formula	space group	system	method	remark	computed E_gap [eV]	expt.
zirconium(IV) sulfide (ZrS₂)	P6₃mc	-	hybrid DFT (HSE06)	-	1.78	ZrS2 (1T, P-3m1): band gap 1.7 eV
ClBr	P2₁/c	-	HSE06+D3(BJ)	-	2.51	-
Ga₂SbAs	Ima2	-	DFT-PBEsol	doubtful: a label or description may not fit the structure that was computed	0.00	GaAs0.5Sb0.5 (alloy, F-43m): band gap 0.81 eV
Mn2Fe4CoNi5	Pmm2	-1% uniaxial strain along [010]	hybrid DFT (HSE06)	-	0.00	-
Sc4CP2	I4/mmm	-	WC	-	0.00	-
MoAg₂	Immm	-	PBEsol+DMFT	-	0.00	-
Ti₂AlRuN₄	P-6m2	-	HSE03	-	0.00	-
rock-salt indium(III) phosphide	Fm-3m	+2.4% [110] uniaxial strain	hybrid DFT (HSE06)	-	0.00	InP (phase not stated): band gap 1.35 eV (p-type layer)
PbSnZnSe₃	I4mm	-	HSEsol+SOC	-	0.00	-
Pt₂Ni₃TiAl₆	Amm2	-	DFT (LDA)	-	0.00	-
carbon oxysulfide (COS)	R3m	pressurized to 4 GPa	DD-r2SCANH	-	7.08	-
Sn₄SiCGe₄	P1	+1% (001) biaxial strain	hybrid DFT (HSE06)	-	0.26	-
Cd₂Zn₆SeSTe₆	Cm	-	PBEsol0	-	2.17	-
Hg6SSeTe4	P3m1	on the lattice of Cd6SSeTe4	hybrid DFT (HSE06)	-	0.00	-
C₆H₁₈F₂N₂Pd	C2/m	-	r2SCAN+rVV10	-	2.66	-
C₂H₃P	Cmc2₁	pressurized to 4.5 GPa	vdW-DF3-opt2	-	2.11	-
C₅H₆O₂	P2₁/c	pressurized to 4.5 GPa	B1WC	-	3.71	-
Ag₃BiO₄	P-43m	-	AM05	-	0.00	-
NbW₃S₂Se₆	P-6m2	-	DFT (LDA)	-	0.00	-
BaIrGeO₆	P312	-	hybrid DFT (HSE06)	doubtful	1.08	-
carbon dioxide (CO₂)	R-3c	pressurized to 3 GPa	DSH	-	11.93	-
Rh₃AgCu₂Al₂	Pmmm	-	hybrid DFT (HSE06)	-	0.00	-
Cu2HgSnTe4	I-42m	-1.5% biaxial strain in the (100) plane	hybrid DFT (HSE06)	-	0.33	-
BaCrO4	Pnma	-	r2SCANh	-	3.80	band gap 2.6 eV